Simulation summary

- WTa5 (Cmmm, #65): vdW-DF calculated band gap 0.0 eV
- Zn3MgO4 (Cmcm, #63), aluminum-on-magnesium substitution (AlMg), 1 in 4: HSE06 calculated widest gap near the Fermi level 2.939 eV, calculated gap between filled and empty levels 0.000 eV; vs measured: Mg0.25Zn0.75O (alloy, wurtzite, P63mc): band gap = 3.8 eV (film, 300 K, optical absorption)
- TaZr2Se6 (R-3, #148): r2SCAN+rVV10+SOC formation energy -1.3 eV per atom
- ScZr4Se8 (R-3m), neutral Se vacancy (3-fold site), 26-atom cell, from the pure elements: r²SCAN formation energy 4.0 eV
- Co2Ag2Cu (R3m): r²SCAN density of states within about 0.2 eV of the Fermi level 0.537 states/eV per atom, spin polarisation near the Fermi level -51.54 %, largest spin moment on one atom 2.067 μB
- CdNa2SiSe4 (I-42m, #121): GGA-PBEsol calculated smallest direct gap 1.939 eV
- Pt2NbMg(110) (P4/mmm, #123), 10.1 Å film: WC (remark: doubtful: it includes the strain energy of another functional's geometry) surface energy 2.1 J/m²
- PdSrTe (P6_3/mmc, #194): HSE06 calculated widest gap near the Fermi level 0.524 eV, calculated gap between filled and empty levels 0.524 eV
- Ta2CN(110) (Cmc2_1, #36), 8.2 Å film: r²SCAN work function 2.9 eV
- SbSe2, neutral antimony vacancy (VSb) in a sheet, 48-atom cell, Se-rich: PET-OMAD-S (machine-learned potential) formation energy 2.1 eV
- InKCs2Br4 (I4/mmm, #139): HSE06 density 3.485 g/cm³, mean distance to the nearest neighbour 3.518 Å, lattice constant a 7.062 Å, lattice constant c 14.13 Å, mean distance from K to its 6 nearest neighbours 3.543 Å, mean distance from Cs to its 6 nearest neighbours 3.531 Å
- A15 trichromium silicide, arsenic-on-chromium substitution (AsCr), 1 in 24: MACE-MPA-0 (machine-learned potential) substitution energy 1.8 eV
- Nb3CN2 (P-62m, #189): GGA-PBEsol bulk modulus 321 GPa
- GaZnIr2 (Fm-3m, #225), germanium-on-gallium substitution (GeGa), 1 in 8: PET-OMat-S (machine-learned potential) substitution energy 0.3 eV
- HfLi2Br6 (P-31m, #162), nanosheet, 1 layer: r2SCAN+D3(BJ) ionization energy 7.6 eV
- germanium-III, bromine substitutional (BrGe) (site 1 of 2), 1 in 48: HSE06 calculated widest gap near the Fermi level 0.257 eV, calculated gap between filled and empty levels 0.000 eV
- VBiMnO5 (P1, #1), silver-on-manganese substitution (Ag_Mn), 1 in 4: DD-r2SCANH calculated widest gap near the Fermi level 2.759 eV, calculated gap between filled and empty levels 2.759 eV, net spin moment of the cell 4 μB, largest spin moment on one atom 4.392 μB; vs measured: undoped VBiMnO5 (P-1): band gap = 1.8 eV (powder, diffuse reflectance)
- AlB5N6 (P3m1, #156), silicon-on-boron substitution (SiB) (site 3 of 5), 5% Si: LC-ωPBE (remark: doubtful) calculated widest gap near the Fermi level 6.328 eV
- Ti2GeO6(001) (P4_2/mnm, #136), 4.4 Å film: r2SCAN+D3(BJ)-ATM electron affinity 3.6 eV
- TaNbAsP (P1), Hf substituting for Nb (next to 2 As and 4 P), 1 in 12: HSE06 (remark: doubtful: it includes the strain energy of another functional's geometry) substitution energy -0.4 eV
- FrTe (Pbam, #55), selenium-on-tellurium substitution (SeTe), 1 in 16: r²SCAN substitution energy -0.1 eV
- dithallium tritelluride(010) (C2/c, #15), 12.9 Å film: GGA-PBEsol surface energy 0.2 J/m²
- Ga7P3Sb4 (Cm), neutral Ga vacancy (site 7 of 7), 42-atom cell, from the pure elements: SG4 (remark: doubtful: it includes the strain energy of another functional's geometry) formation energy 1.2 eV
- Pd5CoFe6 (Immm, #71): PET-OMat-S (machine-learned potential) bulk modulus 145 GPa